{"compound": "La2CsI7", "space_group": "Cmmm, #65", "method": "r2SCAN+rVV10", "atomic volume [Å3/atom]": 50.2}
{"compound": "InTe", "space_group": "P63/mmc, #194", "lab value": "InTe (P63/mmc): band gap 2.1 eV (film, 1 layer, scanning tunnelling spectroscopy)", "method": "HSE06+D3", "computed band-gap energy [eV]": 0.81}
{"compound": "α-ZrSi(110)", "space_group": "Pnma, #62", "method": "r2SCAN meta-GGA", "surface energy [J m-2]": 1.84}
{"compound": "Ta2TiSe4", "space_group": "C2/m, #12", "method": "r2SCAN meta-GGA", "remark": "the magnetic order is undecided", "magnetic moment [μB per atom]": 0.19}
{"compound": "AlGePo", "space_group": "R-3m, #166", "method": "HSE06 hybrid DFT", "computed band-gap energy [eV]": 0.65}
{"compound": "ferroelectric perovskite TiCdO3", "space_group": "Pna21, #33", "method": "HSE06 hybrid DFT", "magnetic moment [μB per atom]": 0.00}
{"compound": "Zr3Y4O12(01-2)", "space_group": "P-1, #2", "method": "r2SCAN meta-GGA", "surface energy [J m-2]": 0.99}
{"compound": "Ga3AlN4", "space_group": "Pm", "method": "r2SCAN meta-GGA", "ΔE_f [eV atom⁻¹]": -0.88}